crystal & space group & case & theory & remark & result & experiment \\
\hline
c-[CCHCHCH(O)CHCH]* + O* → c-[CCCHCH(O)CHCH]* + OH* on Mo(110) & - & - & harmonic transition-state theory on optB88-vdW//rev-vdW-DF2 & the same calculation in rev-vdW-DF2 missed its lab check on barriers & log10 of the forward rate constant in s⁻¹ at 200 °C, per site at unit coverages -1.6; log10 of the forward rate constant in s⁻¹ at 300 °C, per site at unit coverages 1.0; log10 of the forward rate constant in s⁻¹ at 400 °C, per site at unit coverages 2.8; log10(k$_{rev}$/s⁻¹) at 300 °C, per site at unit coverages 6.0 & - \\
YF$_{3}$(010) surface & - & reaction YCl* + 2 F* → Y vacancy + YF2Cl(g) at a top Y atom (originally bonded to 8 F), 1.66 nm² surface cell & r2SCAN+rVV10 & not checked against measurements & E$_{des}$(etch product) 6.45 eV & - \\
β-Si$_{3}$N$_{4}$(0001) with NH$_{2}$ and NH coverages of 6.0 and 6.0 nm⁻² & - & band of the C-H stretch of CH3 bonded to N (the highest in wavenumber of 3 such; 3 modes per cell) at the reacting site after the step N-H* + Hf(NMe2)4 → N-Hf(NMe2)3* + HNMe2, cell area 1.5 nm² & rev-vdW-DF2 & not checked against measurements; the product may have lower forms & surface-normal component of the infrared intensity per cell 14 km/mol & - \\
interstitial O near the interface of SiO2 on Si3N4 & - & 0.5 Å into the amorphous Si3N4 from interface 1, bonded to 2 Si at charge +1, bonded to 2 Si at charge -2 & HISS & one site in one model; the defect moves or rebonds away from this site; its depth differs with its charge; the same calculation in HSE06 missed its lab check & 0/-1 trap level above the valence band edge of amorphous Si$_{3}$N$_{4}$ 2.10 eV; -1/-2 trap level above the valence band edge of amorphous Si$_{3}$N$_{4}$ 2.46 eV & - \\
wurtzite cadmium selenide & P6$_{3}$mc & oxygen interstitial defect & DD-RSH-CAM & a lower state may be missing; this method missed its lab check & highest stable charge state 1 e; q$_{min}$ (lowest stable charge state) 0.00 e & - \\
γ-SrRh$_{2}$As$_{2}$ & - & - & r2SCAN meta-GGA & - & lattice parameter along the a axis 4.046 Å; unit-cell parameter c 12.182 Å & a = 4.112, c = 11.431 Å (single crystal, single-crystal X-ray diffraction) \\
pair of neutral Ne and Co atoms in vacuum & - & lowest state found, impact parameter b = 0, vs. E$_{cm}$ & scalar-relativistic r2SCAN & not checked against measurements & distance of closest approach r$_{0}$ at E = 300 eV 0.594 Å; distance of closest approach r$_{0}$ at E = 1000 eV 0.4059 Å; distance of closest approach r$_{0}$ at E = 3000 eV 0.2613 Å & - \\
W(110) with 0.9 F/nm² on the terrace & - & etch step *W + *F → WF(g) (the W is an adatom, and takes F from the terrace), 1.13 nm² surface cell & r2SCAN+rVV10 & the saddle may be that of another motion & zero-point energy correction to the barrier height -0.01 eV & - \\
Pca2₁ ZrO$_{2}$ with 3.12% Ba on cation sites, compensated by vacancies on 1.56% of O sites & - & ε = -2% (biaxial), (001) film, Zr$_{31}$BaO$_{63}$ SQS supercell, uniform P reversal, oxygen moving across the cation planes via a Pbcm structure & r2SCAN+rVV10 & this method missed its lab check; real films switch at far lower fields & forward intrinsic coercive field (maximum-slope estimate from the switching path) 17.3 MV/cm; intrinsic switching field from the maximum slope of the energy path, backward 15.1 MV/cm & - \\
amorphous phase of In-Ga-Zn-O with 4:1:1 cation stoichiometry & - & In atom (bonded to 6 O; 2.46 Å from the defect) at interstitial H (charge -1; as a hydroxyl; nearest metals In at 2.3 Å, Zn at 2.4 Å, In at 2.5 Å, Zn at 2.5 Å and In at 2.7 Å) & r2SCAN meta-GGA & not checked against measurements; a learned potential made the glass; it may ionize in a larger cell; metals trap two of the electrons, and in HSE06 such forms are almost never as stable as charge +1; without the cell's charged background, about 0.2 eV higher per unit of positive charge; with the core hole its sign may differ & initial-state contribution to the In 1s binding energy shift from the average over In atoms in the defect-free film 0.10 eV; ΔE$_{B}$(In 1s, initial state) with respect to the same site in the defect-free cell -0.07 eV & - \\
H/Ru(0001) (1 ML, fcc hollow) & - & O atom (in C2H2F3O2; bonded to C, and to 3 Ru of the surface) of reacted CF3COOH (turned into C2H2F3O2 (with H from the slab, on Ru)), adsorption density 0.99 nm⁻² & r2SCAN ΔSCF on r2SCAN+rVV10 geometries & its lab check passed, but had no case like this; other products may be lower & O 1s BE (vs. E$_{F}$, one-point calibration to experiment) 531.32 eV & - \\
unpassivated clean AlAs(110) surface & - & reaction Sn (adatom) + Al (top layer) → Sn (top layer) + Al (adatom) (an adatom's exchange into the top layer), 1.36 nm² surface cell & transition-state theory on HSE06-D3(BJ)//r2SCAN+rVV10 & not checked against measurements; a structure isn't fully relaxed & log k (base 10, s⁻¹), 400 °C 0.8; log k (base 10, s⁻¹), 550 °C 3.0; log k (base 10, s⁻¹), 700 °C 4.5 & - \\